Computed values

* TeO3 (R-3c), Mo on Te's site, in equilibrium with the phases into which the crystal would decompose: r²SCAN with HSE06 band edges E_f(q = 0, E_F = E_VBM) 0.43 eV
* film of Al3Sc (111) on YAlO3 (010) (orthorhombic perovskite type): r²SCAN+rVV10 (remark: this method failed a lab check: a work of adhesion's change between two substrates) work of separation W_sep 0.89 J m⁻², interfacial work of adhesion (bounded above by 2γ of the metal) 0.89 J m⁻², equilibrium wetting angle θ_eq 114 deg
* palladium thiophosphate (Pd3P2S8) (P-3m1), Gd dopant on a Pd site (Gd_Pd), optimal growth conditions for forming the defect: r²SCAN+rVV10 with HSE06 band edges ΔH_f (E_F = E_VBM + E_g/2) 1.72 eV
* CeH2LaS2 (P-6m2): r2SCAN electron effective mass m_n* (density of states) 0.38 m0, effective conduction band density of states (300 K) 5.9e+18 cm⁻³, E(next same-spin CB) − E(lowest CB) 0.24 eV, energy offset to the CBM of the other spin channel 0.12 eV, hole effective mass m_h* 32 m0, density of states effective mass of holes 14 m0
* Co3FeMgO8 (C2/m): r²SCAN+U hydrostatic pressure coefficient of the energy gap -14.3 meV/GPa, calculated band-gap deformation potential dE_g/d ln V 1.50 eV, calculated volume deformation potential of the minimum direct band gap 1.76 eV, d(log moment)/d(log volume) 0.23
* Bi2CaSe4 (R-3m), holes: HSE06 + spin-orbit coupling absolute Seebeck coefficient S(T = 300 K) at doping level N = 1e+21 cm⁻³ 18 uV/K
* Br5ClOs (P-1): r²SCAN+rVV10 shifted to the HSE06 gap α at 589 nm (direct transitions only) 29 per μm
* AuIn2Nb (P4/mmm): r2SCAN Au quadrupolar coupling constant C_Q (absolute value) 311 MHz, position of the highest-frequency peak in the gold NQR spectrum 155 MHz
* CeK3Np2Se6 (C2/m): r²SCAN+rVV10 shifted to the HSE06 gap refractive index n for 589 nm light polarised normal to (001) 2.27, b-axis refractive index at 589 nm 2.59, index of refraction along a at a wavelength of 589 nm 3.02
* LaCeCu2O2Te2 (Pm): r2SCAN nearest-neighbour Ce–O distance 2.35 Å, nearest-neighbour La–O distance 2.40 Å, nearest-neighbour Cu–Te distance 2.62 Å
* β-Ta2N (10-10) contact on orthorhombic BiVO4 (010): r²SCAN+rVV10 with HSE06 band edges (remark: this method failed a lab check: a barrier's change between two metals on one substrate) n-SBH 0.28 eV
* Al3CrRh4 (Pmmm): r²SCAN + spin-orbit coupling magnetocrystalline anisotropy constant 0.13 MJ/m³, magnetocrystalline anisotropy (MCA) 0.086 meV per magnetic atom
* Au2ScY2 (P4/mbm): r2SCAN gold electric field gradient (V_zz) 25.6 ×10²¹ V/m², EFG asymmetry (Au) 0.00, Au quadrupolar coupling constant C_Q (absolute value) 338 MHz, position of the highest-frequency peak in the gold NQR spectrum 169 MHz
* GGG (gadolinium gallium garnet), calculated at 300 K: r2SCAN frequency below which phonons contribute 50% of κ_L in 100 nm grains 56 cm⁻¹, frequency below which phonons contribute 90% of κ_L in 100 nm grains 167 cm⁻¹
* CoGaRh6 (C2/m): r²SCAN + spin-orbit coupling local orbital moment on Co with [0.85 0 1] as the spin quantisation axis 0.091 Bohr magnetons
* Ga5Pt2Ti4 (P2/m): r2SCAN platinum electric field gradient (V_zz) 15.1 ×10²¹ V/m², EFG asymmetry (Pt) 0.58
* Sc2MgZr (P4mm): r2SCAN Néel transition temperature 138 K, mean-field ordering temperature 299 K, Weiss constant θ 272 K
* BaN (P-1): r²SCAN+rVV10 maximum ρλ over the transport axes 201 ×10⁻¹⁶ Ω m²
* Ag2InGaSe4 (I-4): GW (G₀W₀@r²SCAN) calculated smallest direct gap 1.39 eV, calculated electronic band gap E_g with SOC included 1.35 eV, calculated lowest direct energy gap with spin–orbit effects 1.35 eV; vs measured: AgGa0.5In0.5Se2 (alloy, I-42d): band gap = 1.4 eV (optical transmission edge)
* B2IrLa2N2Ru (P-4m2): r2SCAN boron electric field gradient (V_zz) -1.29 ×10²¹ V/m², EFG asymmetry (B) 0.15, B quadrupolar coupling constant C_Q (absolute value) 1.27 MHz, position of the highest-frequency peak in the boron NQR spectrum 0.637 MHz
* α-hafnium tungstate, Nb dopant on a Hf site (Nb_Hf), optimal growth conditions for forming the defect: r²SCAN with HSE06 band edges (remark: further charges may be stable) E_f(q = +1, E_F = E_VBM) -2.87 eV, E_f(q = 0, E_F = E_VBM) 1.01 eV, E_f(q = -1, E_F = E_VBM) 5.63 eV, E_f(q = -2, E_F = E_VBM) 10.88 eV
* Cl6Fr2Ir (Fm-3m): r²SCAN+rVV10 shifted to the HSE06 gap zero-frequency electronic refractive index 2.05, high-frequency dielectric constant 4.19, index of refraction at 589 nm 1.81, absorption threshold for vertical transitions at α = 1 μm⁻¹ 1.39 eV, calculated absorption edge offset above E_g 0.08 eV, absorption threshold for vertical transitions at α = 10 μm⁻¹ 1.45 eV
* La2IrPd3Sb4 (P-4m2): r2SCAN Ir quadrupolar coupling constant C_Q (absolute value) 217 MHz, position of the highest-frequency peak in the iridium NQR spectrum 109 MHz
* zirconium diphosphate (ZrP2O7) (Pnnm), N dopant on an O site (N_O), 2c site (0, 0.5, 0), most favorable growth conditions for this defect: r²SCAN with HSE06 band edges (remark: The perfect crystal gains by a distortion that a defect or a carrier set off in another calculation, so it is probably unstable at 0 K, and these numbers are for the undistorted form) ΔH_f (E_F = E_VBM + E_g/2) 1.52 eV
* La2NpRb3Se6 (C2/m): r²SCAN+rVV10 calculated electronic band gap E_g with SOC included 1.07 eV
* IrO8S2 (C2/m): r²SCAN+rVV10 iridium electric field gradient (V_zz) -29.4 ×10²¹ V/m², EFG asymmetry (Ir) 0.73, Ir quadrupolar coupling constant C_Q (absolute value) 580 MHz, position of the highest-frequency peak in the iridium NQR spectrum 315 MHz
* R-niobium(V) oxide (C2/m), Ti dopant on a Nb site (Ti_Nb): r²SCAN with HSE06 band edges (remark: further charges may be stable) (+2/+1) defect level above the top of the valence band 1.04 eV, (+2/+1) defect level below the bottom of the conduction band 2.69 eV, (+1/-1) defect level above the top of the valence band 1.12 eV, (+1/-1) defect level below the bottom of the conduction band 2.60 eV
* F5MgV (C2/c): r²SCAN+U (remark: elastically unstable) elastic stiffness constant C46 36.5 GPa
* Fe2Ir6Ni (P42/mnm): r²SCAN + spin-orbit coupling magnetocrystalline anisotropy constant 0.53 MJ/m³, magnetocrystalline anisotropy (MCA) 0.13 meV per magnetic atom
* AuCu6Zn2 (C2/m): r2SCAN gold electric field gradient (V_zz) -8.38 ×10²¹ V/m², EFG asymmetry (Au) 0.71, Au quadrupolar coupling constant C_Q (absolute value) 111 MHz, position of the highest-frequency peak in the gold NQR spectrum 59.9 MHz, EFG asymmetry (Zn) 0.13
* AgBaBiSe3 (P21/m): r²SCAN + spin-orbit coupling (remark: The undoped crystal's own electrons and holes change the coefficient by 10 μV/K or more up to 10¹⁸ per cm³ at 600 K and up to 10¹⁹ at 900 K, and the second set's often at heavier doping and lower temperature too. Those values, of which some even have their sign reversed, hang on the gap, and on giving electrons and holes the same relaxation time. r2SCAN usually makes a gap too narrow. HSE06 gives these bands a gap of 1.00 eV) undoped Seebeck coefficient at room temperature in the density-of-states scattering model -1042 uV/K
* Ir2LaNSi2 (I4/mmm), Ir-193 Moessbauer spectrometry: r2SCAN Ir quadrupole splitting 0.65 mm/s, iridium electric field gradient (V_zz) 4.22 ×10²¹ V/m², EFG asymmetry (Ir) 0.00